Computed values

## tetragonal Ni2TmB2C (I4/mmm)
RPBE results
remark: 4f moments left out
total magnetic moment per atom: 0.00 μB/atom

## tetragonal CoLaGe3 (I4mm)
revTPSS results
a-axis length: 4.310 Å
c: 9.756 Å
lab value: a = 4.351, c = 9.872 Å (tetragonal BaNiSn3 type, 300 K, powder X-ray diffraction)

## Heusler Mn2VGa (Fm-3m)
AM05 results
V/N: 11.7 Å3/atom
lab value: volume = 14.15 Å³/atom (diffraction)

## tetragonal ZnLa2BaO5 (I4/mcm)
r2SCAN meta-GGA results
computed bandgap energy: 3.59 eV
lab value: optical gap = 4.7 eV (roughly, from a Tauc plot for an indirect gap, at an unstated temperature, by diffuse reflectance, on a powder)

## trirutile Ta2MgO6, r2SCAN+rVV10 optimized structure
r2SCAN meta-GGA results
high-frequency relative permittivity: 4.69

## inverse Heusler CoFe2Si (F-43m)
DFT (PBEsol) results
ΔE_f: -0.40 eV atom⁻¹

## full-Heusler InTiNi2
r2SCAN meta-GGA results
ΔE_f: -0.37 eV atom⁻¹
lab value: formation enthalpy = -114 kJ/mol (by high-temperature direct reaction calorimetry)

## scheelite-type CaMoO4 (I41/a)
revPBE results
remark: the highest polar mode's
long-wavelength transverse optical (TO) phonon frequency: 767 1/cm

## tetragonal Ta2Mn3O8 (I41/a)
B3LYP results
V/N: 12.3 Å3/atom
lab value: volume = 11.81 Å³/atom (100 K, diffraction)

## monoclinic EuKGeS4 (P21)
DFT (PBEsol) results
V/N: 25.3 Å3/atom
lab value: volume = 25.33 Å³/atom (167 K, diffraction)

## tetragonal MgCa2Si2O7 (P-421m)
DFT (PBEsol) results
high-frequency relative permittivity: 2.95

## cubic Cs (Im-3m)
HSEsol results
V/N: 115.0 Å3/atom
lab value: volume = 111.66 Å³/atom (78 K, diffraction)

## monoclinic CdBi2S4 (C2/m), r2SCAN+rVV10 optimized structure
B3LYP results
computed minimum vertical gap between the valence and conduction bands: 2.53 eV

## 1:2 ordered perovskite Ta2MgBa3O9
B3LYP results
computed minimum vertical gap between the valence and conduction bands: 5.41 eV

## orthorhombic V2C (Pbcn)
r²SCANh results
V/N: 10.7 Å3/atom
lab value: volume = 10.99 Å³/atom (diffraction)

## TmPO4 (I41/amd)
r²SCAN+D3 results
remark: the highest polar mode's
long-wavelength transverse optical (TO) phonon frequency: 1073 1/cm